How well do first-principles methods describe La3FeInS7 (P63)?

Volume. Calculations give 23.7 Å³/atom with r²SCAN. In the lab it is 23.27 Å³/atom (173 K, diffraction).